C2N2S (Pbca): theory against experiment

Volume. Calculations give 16.94 Å³/atom with r2SCAN+D3(BJ), 21.12 Å³/atom with HSE06+D3, 16.88 Å³/atom with rVV10, 17.06 Å³/atom with PET-OMat-S+D3(BJ) (machine-learned potential) and 17.1 Å³/atom with r2SCAN+D3(BJ)-ATM. Measurements give 18.88 Å³/atom (diffraction).